Simulation summary

At the optB88-vdW level, NiAgCu₂Al₆ (space group Cm, No. 8) shows a density of states within about 0.4 eV of the Fermi level of 0.247 states/eV per atom. According to HSE12s, HfZr₅GaBi₂ (space group Amm2, No. 38) has a density of states within about 0.4 eV of the Fermi level of 0.332 states/eV per atom and an energy of mixing from Hf6GaBi2 and Zr6GaBi2 in the P-62m structure of -14.66 meV/atom. According to v2-sregTM, a neutral Pd vacancy in Hf2PdH2 (space group I4/mmm) (25-atom cell) has a density of states within about 0.4 eV of the Fermi level of 0.574 states/eV per atom. At the AM05 level, a Si_C center in Ti₂C (dititanium carbide) (space group I4₁/amd, No. 141) (sublattice concentration 1/8) shows a density of states within about 0.4 eV of the Fermi level of 0.621 states/eV per atom. According to HSE06+D3(BJ), a Nb_W center (site 3 of 3) in TaW₃S₄Se₄ (space group Pm, No. 6) (sublattice concentration 1/6) has a density of states within about 0.4 eV of the Fermi level of 0.290 states/eV per atom. At the DFT (LDA) level, a Vac_Al⁰ center (next to 2 Al) in Ca₅Al₄ (space group C2/m, No. 12) (supercell of 36 atoms) shows a density of states within about 0.4 eV of the Fermi level of 0.738 states/eV per atom. According to DFT (r2SCAN), TiPd₂Zn₃ (space group P4mm, No. 99) has a density of states within about 0.4 eV of the Fermi level of 0.464 states/eV per atom, a spin polarisation near the Fermi level of 4.52 % and a largest spin moment on one atom of 0.443 μB. According to optB88-vdW, L10 CoPt (space group P4/mmm) has a density of states within about 0.4 eV of the Fermi level of 1.242 states/eV per atom, a spin polarisation near the Fermi level of -56.71 % and a largest spin moment on one atom of 1.839 μB. Measurements on it find an ordered moment of 1.7 μB (for Co, on a powder). According to DFT-PBEsol, a Vac_La⁰ center (site 3 of 4) in La₉ScSn₂ (space group P4/mmm, No. 123) (supercell of 24 atoms) has a density of states within about 0.4 eV of the Fermi level of 1.349 states/eV per atom. According to rev-vdW-DF2, a Cd_Sn center (6-fold site) in CaSn₂ (space group R3̄m, No. 166) (sublattice concentration 1/16) has a density of states within about 0.4 eV of the Fermi level of 0.214 states/eV per atom. At the BEEF-vdW level, a Cl_S center (site 1 of 7) in Nb₂Mo₂S₇Se (space group P3m1, No. 156) (sublattice concentration 1/21) shows a density of states within about 0.4 eV of the Fermi level of 0.348 states/eV per atom. At the rMS-RPBEl level, Pd₃Bi (space group Pmma, No. 51) shows a density of states within about 0.4 eV of the Fermi level of 0.543 states/eV per atom.